{"compound": "TaMoAu2", "space_group": "Cmmm, No. 65", "method": "HSE06 hybrid DFT", "density of states within about 0.2 eV of the Fermi energy [states/eV per atom]": 0.635, "mean carrier speed at the Fermi energy [10⁵ m/s]": 5.522}
{"compound": "Ti2GeSi2", "space_group": "Immm, No. 71", "method": "HSEsol", "density of states within about 0.2 eV of the Fermi energy [states/eV per atom]": 0.190}
{"compound": "RbNaZnF6", "space_group": "P312", "system": "on the lattice of RbNaHgF6", "method": "r2SCAN meta-GGA", "remark": "doubtful: two programs disagree under PBEsol", "density of states within about 0.2 eV of the Fermi energy [states/eV per atom]": 1.269}
{"compound": "In2AlAs3", "space_group": "P-3m1, No. 164", "method": "DFT (PBEsol)", "remark": "doubtful", "density of states within about 0.2 eV of the Fermi energy [states/eV per atom]": 0.487}
{"compound": "NiAs-type titanium monosulfide", "system": "-2.4% biaxial strain in the (10-10) plane", "method": "HSE06 hybrid DFT", "remark": "doubtful: the average over energy may be far from the value at the Fermi level itself, and can even change the other way", "density of states within about 0.2 eV of the Fermi energy [states/eV per atom]": 0.316}
{"compound": "NbNi2", "space_group": "Cmcm, No. 63", "method": "vdW-DF-C09", "density of states within about 0.2 eV of the Fermi energy [states/eV per atom]": 0.688}
{"compound": "Ti2WPt", "space_group": "Fm-3m, No. 225", "system": "on the lattice of Ti2WCu", "method": "r2SCAN+rVV10", "density of states within about 0.2 eV of the Fermi energy [states/eV per atom]": 0.241}
{"compound": "YCuAs", "space_group": "P6_3/mmc, No. 194", "method": "DFT (PBEsol)", "density of states within about 0.2 eV of the Fermi energy [states/eV per atom]": 0.571, "direction-averaged Drude plasma frequency [eV]": 3.988, "basal-plane Drude plasma energy ħω_p [eV]": 4.161, "c-axis unscreened plasma energy [eV]": 3.617, "direction-averaged resistivity scaling figure of merit (ρ_0λ) [10⁻¹⁶ Ω m²]": 13.99, "resistivity–mean free path product in the basal plane [10⁻¹⁶ Ω m²]": 13.21}
{"compound": "Ti4SiSn", "space_group": "C2/m, No. 12", "system": "on the lattice of Ti4AlSn", "method": "DFT (PBEsol)", "density of states within about 0.2 eV of the Fermi energy [states/eV per atom]": 0.856, "direction-averaged Drude plasma frequency [eV]": 3.514, "direction-averaged resistivity scaling figure of merit (ρ_0λ) [10⁻¹⁶ Ω m²]": 13.53}
{"compound": "Heusler NbCo2Al", "system": "+0.8% biaxial strain in the (001) plane", "method": "HSE06 hybrid DFT", "density of states within about 0.2 eV of the Fermi energy [states/eV per atom]": 0.264, "spin polarisation in the vicinity of the Fermi level [%]": -8.12, "largest single-site spin moment (m_max) [μB]": 1.465, "total energy per atom referenced to zero strain [meV atom⁻¹]": 1.513, "mean in-plane normal stress in the tension-positive convention [GPa]": 2.237, "experimental value": "unstrained NbCo2Al (Fm-3m): ordered moment 0.67 μB (for Co)"}
{"compound": "NiAl4", "space_group": "R-3m, No. 166", "method": "BEEF-vdW", "density of states within about 0.2 eV of the Fermi energy [states/eV per atom]": 0.436, "direction-averaged Drude plasma frequency [eV]": 7.652, "basal-plane Drude plasma energy ħω_p [eV]": 7.357, "c-axis unscreened plasma energy [eV]": 8.212, "direction-averaged resistivity scaling figure of merit (ρ_0λ) [10⁻¹⁶ Ω m²]": 8.510, "resistivity–mean free path product in the basal plane [10⁻¹⁶ Ω m²]": 9.174}
{"compound": "Zn4SSe2Te", "space_group": "Cmmm, No. 65", "method": "HSE06 hybrid DFT", "density of states within about 0.2 eV of the Fermi energy [states/eV per atom]": 0.120}
{"compound": "Hf2PtAl3", "space_group": "Cmmm, No. 65", "method": "HSE06 hybrid DFT", "density of states within about 0.2 eV of the Fermi energy [states/eV per atom]": 0.396, "Voigt–Reuss–Hill shear modulus [GPa]": 81.89, "Young's modulus (Voigt–Reuss–Hill average) [GPa]": 205.1, "VRH Poisson's ratio": 0.252, "longitudinal sound speed in the polycrystalline material [km/s]": 4.931, "aggregate shear-wave velocity V_S [km/s]": 2.839}
{"compound": "CaLaNi2Si4", "space_group": "Amm2, No. 38", "system": "+2% biaxial strain in the (100) plane", "method": "TM", "density of states within about 0.2 eV of the Fermi energy [states/eV per atom]": 0.434}
{"compound": "CaScSe2", "space_group": "R-3m", "system": "on the lattice of CaYSe2", "method": "DFT-LDA", "density of states within about 0.2 eV of the Fermi energy [states/eV per atom]": 0.582, "mean carrier speed at the Fermi energy [10⁵ m/s]": 3.941}
{"compound": "Ge3S4Te2", "space_group": "P3m1, No. 156", "method": "vdW-DF3-opt2", "density of states within about 0.2 eV of the Fermi energy [states/eV per atom]": 0.453}
{"compound": "WMo2Al", "space_group": "Ama2", "method": "r2SCAN meta-GGA", "density of states within about 0.2 eV of the Fermi energy [states/eV per atom]": 0.435}
{"compound": "Au4AgSn3", "space_group": "Pmm2, No. 25", "system": "-1% uniaxial strain along [001]", "method": "PBEsol+D3(BJ)", "density of states within about 0.2 eV of the Fermi energy [states/eV per atom]": 0.385}
{"compound": "Ga2As2STe5", "space_group": "R3m, No. 160", "method": "r2SCAN meta-GGA", "density of states within about 0.2 eV of the Fermi energy [states/eV per atom]": 0.185}
{"compound": "1T-vanadium disulfide", "system": "+2.4% uniaxial strain along [11-20]", "method": "rVV10", "density of states within about 0.2 eV of the Fermi energy [states/eV per atom]": 0.521, "mean carrier speed at the Fermi energy [10⁵ m/s]": 2.767, "spin polarisation in the vicinity of the Fermi level [%]": 6.04, "largest single-site spin moment (m_max) [μB]": 0.697, "total energy per atom referenced to zero strain [meV atom⁻¹]": 3.584, "uniaxial stress (tension positive) [GPa]": 2.749}
{"compound": "BaZn5", "space_group": "P6/mmm, No. 191", "method": "DFT-LDA", "density of states within about 0.2 eV of the Fermi energy [states/eV per atom]": 0.457}
{"compound": "TaVC", "space_group": "Cm", "method": "r2SCAN+SOC", "density of states within about 0.2 eV of the Fermi energy [states/eV per atom]": 0.418}
{"compound": "YbOCl", "space_group": "R-3m", "system": "at 6 GPa", "method": "r2SCAN+D3(BJ)", "density of states within about 0.2 eV of the Fermi energy [states/eV per atom]": 3.103}
{"compound": "Zr3C2", "space_group": "R-3c, No. 167", "method": "r2SCAN meta-GGA", "density of states within about 0.2 eV of the Fermi energy [states/eV per atom]": 0.540}
{"compound": "Ba2In", "space_group": "I4/mcm, No. 140", "method": "r2SCAN meta-GGA", "density of states within about 0.2 eV of the Fermi energy [states/eV per atom]": 0.864, "direction-averaged Drude plasma frequency [eV]": 2.315, "basal-plane Drude plasma energy ħω_p [eV]": 1.788, "c-axis unscreened plasma energy [eV]": 3.111, "direction-averaged resistivity scaling figure of merit (ρ_0λ) [10⁻¹⁶ Ω m²]": 41.07, "resistivity–mean free path product in the basal plane [10⁻¹⁶ Ω m²]": 65.35}
{"compound": "Sr2CaMg3", "space_group": "P4/mmm, No. 123", "method": "HSE12", "density of states within about 0.2 eV of the Fermi energy [states/eV per atom]": 0.669}
{"compound": "IrIn6", "space_group": "P4/mmm, No. 123", "system": "+3% biaxial strain in the (110) plane", "method": "DFT-LDA", "density of states within about 0.2 eV of the Fermi energy [states/eV per atom]": 0.485}
{"compound": "NiSn", "space_group": "P63/mmc", "system": "-1.5% uniaxial strain along [0001]", "method": "DFT-LDA", "density of states within about 0.2 eV of the Fermi energy [states/eV per atom]": 0.488, "mean carrier speed at the Fermi energy [10⁵ m/s]": 7.454, "total energy per atom referenced to zero strain [meV atom⁻¹]": 1.744, "uniaxial stress (tension positive) [GPa]": -2.296}
{"compound": "Mg3Pt2ZnSi2", "space_group": "P3m1, No. 156", "method": "rVV10", "density of states within about 0.2 eV of the Fermi energy [states/eV per atom]": 0.295}
{"compound": "Ga2Al2N3P", "space_group": "Pmm2, No. 25", "method": "DFT-LDA", "density of states within about 0.2 eV of the Fermi energy [states/eV per atom]": 0.034}
{"compound": "Y2In", "space_group": "P6_3/mmc, No. 194", "system": "+1.2% uniaxial strain along [1-100]", "method": "DFT-LDA", "density of states within about 0.2 eV of the Fermi energy [states/eV per atom]": 1.434}
{"compound": "La3AuCu2", "space_group": "P4/mmm, No. 123", "system": "on the lattice of La3AuZn2", "method": "vdW-DF2", "remark": "doubtful", "density of states within about 0.2 eV of the Fermi energy [states/eV per atom]": 1.034}